We ran r²SCAN-L on HfCuIn (space group P-62m) (+1% biaxial strain in the (0001) plane) and found that its DOS near EF (about ±0.2 eV) is 0.384 states/eV per atom, its E_strain is 1.605 meV atom⁻¹ and its mean in-plane stress σ∥ (positive = tensile) is 1.459 GPa.
When C2N2 (space group Pbca) (at p = 2 GPa) is calculated with HSE06+D3, the theoretical direct gap Eg,dir is 5.766 eV and the directionally averaged hole effective mass (harmonic mean) is 2.595 m₀.
We ran PBEsol on BaMgAg2P2O8 (space group P-3) (remark: doubtful) and found that its directionally averaged hole effective mass (harmonic mean) is 1.647 m₀.
When RbNiO6I (space group P312) (at 4.5 GPa) is calculated with PBEsol+U, the directionally averaged hole effective mass (harmonic mean) is 3.902 m₀.
When Ba3O4Pb (space group Cmmm) is calculated with LDA, the ΔEf is -2.43 eV atom⁻¹.
We ran r²SCAN on SnGa4Te7 (space group Pc) (remark: doubtful) and found that its electron effective mass is 0.33 m₀.
When C8H6N2O2S4 (space group P-1) is calculated with rVV10, the electron effective mass is 0.93 m₀.
We ran PBEsol on CKN (space group Cc) (at p = 1 GPa) and found that its length of lattice vector a is 7.155 Å, its volumetric mass density is 1.727 g/cm^3, its average nearest-neighbor distance is 1.708 Å, its shortest N–neighbor distance in the first coordination shell is 1.176 Å, its longest N–neighbour distance in the first coordination sphere is 1.176 Å and its (V − V0)/V0 is -5.558 %. Experiment gives CKN (cubic, Fm-3m) at ambient pressure a density of 1.553 g/cm³ (single crystal, 298 K).
We ran PBEsol on BiCu3S4 (space group I-42m) and found that its DOS near EF (about ±0.2 eV) is 0.615 states/eV per atom.
When L10 MnPd (space group P4/mmm) is calculated with r²SCAN, the DOS near EF (about ±0.4 eV) is 0.324 states/eV per atom and the largest atomic spin magnetic moment is 4.137 Bohr magnetons. Experiment gives MnPd (CuAuI type, P4/mmm) an ordered moment of 4.4 μB (for Mn, 298 K, neutron diffraction).
We ran SevenNet-l3i5 (machine-learned potential) on PtFe (space group R-3m) and found that its mean atomic volume is 14.3 Å^3/atom. Experimentally, PtFe (P4/mmm) has a volume of 13.70 Å³/atom (diffraction).
When Nb2Pd3Ag (space group P4mm) (on the lattice of Hf2Pd3Ag) is calculated with SevenNet-0 (machine-learned potential), the elastic constant C11 is 123.6 GPa, the elastic constant C12 is 137.1 GPa, the elastic constant C13 is 96.53 GPa, the elastic constant C33 is 131.3 GPa and the elastic constant C44 is 33.43 GPa.
When Mo3V5 (space group P4/mmm) ([001] axis strained uniaxially by +2.4%) is calculated with optB86b-vdW, the DOS near EF (about ±0.2 eV) is 1.047 states/eV per atom.
We ran PBEsol on CoCu7 (space group P-6m2) (at the lattice parameters of AgCu7) and found that its total magnetic moment per atom is 0.16 μB/atom.
When As3PbZn2 (space group Cm) is calculated with PBEsol (remark: doubtful: it relaxed to a cell whose proportions differ from the given one's by over 8%), the DOS near EF (about ±0.2 eV) is 0.388 states/eV per atom.
When Al3CoPtRu (space group P4mm) (biaxial ε∥ = -3%, (001) plane) is calculated with PET-OMat-S (machine-learned potential), the E_strain is 22.82 meV atom⁻¹ and the mean in-plane stress σ∥ (positive = tensile) is -8.873 GPa.
When Au5Hf3 (space group P4/mmm) is calculated with SevenNet-0 (machine-learned potential), the ΔEf is -0.56 eV atom⁻¹.
We ran r²SCAN on LaYSn2Sb2O12 (space group P31m) (+2.25% biaxial strain in the (0001) plane) and found that its length of lattice vector a is 5.441 Å, its unit-cell parameter c is 9.911 Å, its volumetric mass density is 5.885 g/cm^3, its average nearest-neighbor distance is 2.073 Å, its shortest La–neighbor distance in the first coordination shell is 2.331 Å and its longest La–neighbour distance in the first coordination sphere is 2.331 Å.
When CrNi3 (space group Pmmm) is calculated with MACE-MPA-0 (machine-learned potential), the GH is 104.4 GPa, the polycrystalline Young's modulus (Hill) is 267.6 GPa, the Poisson's ratio from the Hill-averaged bulk and shear moduli is 0.282, the isotropic aggregate VP is 6.354 km/s, the transverse acoustic velocity vT in polycrystalline form is 3.500 km/s and the Debye temperature derived from elastic moduli is 520.4 K.
When NpNi2Ge2 (space group I4/mmm) is calculated with LDA (remark: not the ground state), the ΔEf is -0.26 eV atom⁻¹.
When AgCaSb (space group Pnma) (biaxial ε∥ = +0.5%, (001) plane) is calculated with HSE06, the onset of the high-absorption region (α ≥ 10/μm) is 1.843 eV, the optical reflectance for 589 nm light is 40.35 %, the index of refraction at 589 nm is 4.330, the Im(ñ) at 589 nm is 0.790, the index of refraction at 193 nm is 1.166 and the Im(ñ) at 193 nm is 1.751.
When Ag2Al2S2SeTe (space group P1) (P1 chemical order, 58% hetero-pairs) is calculated with LAK (remark: doubtful: it includes the strain energy of another functional's geometry), the energy measured from that of the P1 ordering with an unlike-pair fraction of 67% is 85.31 meV atom⁻¹.
We ran DD-r²SCANH on N2O (space group Pnma) and found that its theoretical band-gap energy is 10.88 eV.
We ran PBEsol+DMFT on CoPd4Y5 (space group P4/mmm) and found that its max. long-lived d moment (PM state) is 0.661 Bohr magnetons, its largest instantaneous d-electron local moment is 1.588 Bohr magnetons and its quasiparticle mass renormalisation is 1.470.
When Ga2PbSe2Te2 (space group Cccm) is calculated with r²SCAN, the ΔEf is -0.55 eV atom⁻¹.
When B2 AlIr (space group Pm-3m) ([110] axis strained uniaxially by +3%) is calculated with r²SCAN (remark: doubtful), the DOS near EF (about ±0.2 eV) is 0.339 states/eV per atom.
We ran rSCAN on Pt2Si2TiZr (space group P-4m2) and found that its directionally averaged hole effective mass (harmonic mean) is 0.579 m₀.
When β-MoNi4 (biaxial ε∥ = -2%, (110) plane) is calculated with PET-OMAD-S (machine-learned potential), the mean atomic volume is 11.0 Å^3/atom. Measurements on unstrained MoNi4 (I4/m) find a volume of 11.66 Å³/atom (diffraction).
When CuPd6Pt (space group P4/mmm) is calculated with PET-OMat-S (machine-learned potential) (remark: without LO-TO splitting), the maximum zone-center phonon frequency (no LO-TO splitting) is 214 1/cm.
When NpSn3 (space group P4/mmm) (biaxial ε∥ = +0.5%, (100) plane) is calculated with MGGAC, the total magnetic moment per atom is 0.00 μB/atom.
When Cl6FeKLa (space group P312) (at the lattice parameters of KYFeCl6) is calculated with r²SCAN, the average nearest-neighbor distance is 2.569 Å and the ⟨dNN⟩ (La site, 6-fold coordination) is 2.769 Å.
We ran r²SCAN on Zr2PdSi2 (space group P4/mbm) and found that its ΔEf is -0.96 eV atom⁻¹.